## Fe₃NiO₄ [Pmmm], (001) in-plane biaxial strain of -2%
LDA results
remark: doubtful
density of states within about 0.2 eV of the Fermi level: 0.892 states/eV per atom
spin polarisation near the Fermi level: -52.93 %

## delafossite CuScO2 [R-3m]
PBEsol results
remark: without LO-TO splitting
top optical phonon: 693 cm-1

## GeTiO3 [Pm-3m]
PBEsol results
remark: doubtful
hole mass (harmonic mean over directions): 1.443 m_e

## zincblende Si₀.₅Ge₀.₅
PBEsol results
elastic constant C44: 69.87 GPa
Poisson's ratio (Hill average): 0.213
Vickers hardness (empirical estimate): 8.681 GPa
longitudinal speed of sound in a polycrystal: 6.328 km/s
transverse speed of sound in a polycrystal: 3.822 km/s
elastic Debye temperature: 454.2 K

## ordered Hg₀.₁₂₅Zn₀.₈₇₅Te [Pm]
r2SCAN results
shortest distance from Zn to its first shell of neighbours: 2.619 Å
longest distance from Zn to its first shell of neighbours: 2.670 Å

## AlCl3, sheet
GLLB-SC results
mean electron mass: 1.39 m_e

## ZrTiO4 [Pmn21], +2% uniaxial strain along [100]
PBE results
longest distance from Zr to its first shell of neighbours: 2.096 Å
mean transverse strain: -0.660 %

## ordered Ga₀.₅Al₀.₅N [Pmc2₁], ε = -3% along [010], all other strain components zero
HSE06 results
theoretical band gap: 4.55 eV

## tetragonal hafnium dioxide
GW (G₀W₀@LDA) results
theoretical band gap: 6.44 eV
lab value: HfO2 (phase not stated): band gap 5.9 eV

## PbZrO₂I₂ [P4mm]
HSE06@PBE results
theoretical smallest direct gap: 3.331 eV

## goethite (HFeO2) [Pnma], +1.5% uniaxial strain along [100]
r²SCAN+rVV10 results
net moment: 0.00 μB/atom

## pyrochlore cadmium pyrotantalate, +3% [110] uniaxial strain
HSE06@PBE results
theoretical band gap: 3.53 eV
lab value: unstrained Cd2Ta2O7 (Fd-3m): band gap 3.35 eV

## ordered AlP₀.₅As₀.₅ [R3m]
GFN1-xTB (tight binding) results
shear modulus (Hill average): 33.57 GPa
Young's modulus (Hill average): 86.62 GPa
elastic constant C11: 121.9 GPa
elastic constant C12: 47.33 GPa
elastic constant C13: 38.14 GPa
elastic constant C33: 127.6 GPa

## InAlS₃ [C2/m]
PBEsol results
theoretical band gap: 0.99 eV

## AuPdSn₂ [P3m1]
PET-OMat-S (machine-learned potential) results
bulk modulus: 79 GPa

## CdSnO2 [P4mm], on the lattice of ZnSnO2
LDA results
theoretical smallest direct gap: 0.929 eV

## ZrPt3S4Se4 [P2/m]
LDA results
remark: doubtful: the gap is so narrow that the bands may be crossed or inverted
theoretical smallest direct gap: 0.395 eV

## β-iron monoboride [Pnma], (100) in-plane biaxial strain of +2.4%
MACE-MPA-0 (machine-learned potential) results
volume: 8.0 Å³/atom
lab value: unstrained FeB (Pnma): volume 8.23 Å³/atom (300 K, diffraction)

## BiNbS₂Se₂, two-dimensional (2D) nanosheet, in-plane strain: +3%, biaxial
PBE results
theoretical smallest direct gap: 0.795 eV

## ordered CuCl₀.₅I₀.₅ [P3m1]
PET-MAD-S 1.6 (machine-learned potential) results
elastic constant C44: 9.85 GPa

## zinc silicon nitride [P-6m2], under an applied pressure of 1.5 GPa
rev-vdW-DF2 results
density of states within about 0.2 eV of the Fermi level: 0.416 states/eV per atom
mean Fermi velocity: 3.470 10⁵ m/s

## In₄BAlAs₅P [Cm]
PET-OMat-S (machine-learned potential) results
energy of formation: -0.11 eV/atom

## caesium chloride [F-43m]
PBEsol results
remark: without LO-TO splitting
top optical phonon: 113 cm-1
lab value: CsCl (Pm-3m): highest zone-centre phonon 101 cm⁻¹ (film, far-infrared transmission)

## HfTaSiGe [Pm]
MACE-MPA-0 (machine-learned potential) results
shear modulus (Hill average): 80.37 GPa
Young's modulus (Hill average): 204.6 GPa

## NbTi3Si4 [Pmmm]
PBE results
energy of formation: -0.49 eV/atom

## 3C-carborundum [F-43m], (111) in-plane biaxial strain of +1%
PBE results
volume: 10.7 Å³/atom
lab value: unstrained SiC (F-43m): volume 10.35 Å³/atom (diffraction)

## Mn2Fe2PdNi3 [P4mm], +0.75% uniaxial strain along [001]
PBEsol results
density of states within about 0.2 eV of the Fermi level: 0.793 states/eV per atom
spin polarisation near the Fermi level: -38.97 %
largest spin moment on one atom: 3.428 μB
energy relative to the unstrained cell: 0.190 meV/atom
uniaxial stress, positive in tension: 0.758 GPa

## ordered In₀.₅Ga₀.₅O, two-dimensional (2D) nanosheet
r2SCAN results
remark: doubtful: it includes the strain energy of another functional's geometry
energy of formation: -1.33 eV/atom

## TaVCSi [R3m]
PET-OMat-S (machine-learned potential) results
remark: without LO-TO splitting
top optical phonon: 670 cm-1

## CoCu3 [Cmmm]
MS2 results
remark: doubtful: it includes the strain energy of another functional's geometry
energy of formation: 0.06 eV/atom

## LiBiTi₂O₆ [R3], (0001) biaxial strain, ε∥ = +2%, ε⊥ = 0
r2SCAN results
theoretical smallest direct gap: 3.278 eV

## Ti₅NbN₆ [C2/m]
GFN1-xTB (tight binding) results
volume: 8.6 Å³/atom